Compound, Space group, System, Functional, Volume per atom [Å^3/atom], measured
Ti4GaGeN2, P-6m2, -, LDA, 12.3, -
ZrZnCuIn, F-43m, -, HSE03, 17.3, -
BaSnS2, Pm, -, PBEsol, 27.1, BaSnS2 (P21/c): volume = 28.57 Å³/atom (diffraction)
AgHSe, Aem2, -, rVV10, 20.8, -
V3Mo3Ni2, R32, -, HSE06, 13.4, -
Au3In, Pm-3m, -, r2SCAN, 18.4, Au3In (Pmmn): volume = 17.98 Å³/atom (diffraction)
V3W2Al, P4/mmm, -, WC, 14.3, -
Ba2AgAs, R-3m, -, LDA, 35.9, -
Cs2NaHgF6, Fm-3m, under 4 GPa pressure, SevenNet-l3i5 (machine-learned potential), 17.2, -
Ag3Tl2BiO6, C2/m, -, PBEsol, 16.8, -
MnRh, Pm-3m, -, PBEsol, 13.3, volume = 14.20 Å³/atom (diffraction)
Zr2SSeTe2, P3m1, -0.5% uniaxial strain along [11-20], rVV10, 27.9, -
In2GaAsSb2, P3m1, -, mBEEF, 30.9, -
ScGe2, Cmcm, "biaxial ε_∥ = +2%, (001) plane", PET-OMat-S (machine-learned potential), 19.2, -
AgAlSe2, R-3m, -, HSE06, 23.3, AgAlSe2 (I-42d): volume = 23.83 Å³/atom (diffraction)
CsAuC2, P4/mmm, -, PET-OMat-S (machine-learned potential), 31.7, -
TeO2, Pmc21, -, rVV10, 15.8, TeO2 (P41212): volume = 14.66 Å³/atom (diffraction)
tetragonal SrCuO2, -, +0.75% uniaxial deformation along [100], PBEsol, 13.0, -
Mg2SnPbS2Se2, Cm, -2% uniaxial deformation along [001], PBEsol, 22.3, -
MnFeAl2, P4/mmm, "biaxial ε_∥ = +2%, (100) plane", PBEsol, 12.3, -
ordered Ga0.4Al0.6P0.8As0.2, Imm2, -, GFN1-xTB (tight binding), 21.8, -
W2CoRu5, I4/mmm, -, PBEsol, 13.5, -
TaZr2Mo5, I4/mmm, -, HISS, 17.1, -
Sn2Ge5C, Cmm2, -, PET-MAD-S 1.6 (machine-learned potential), 22.3, -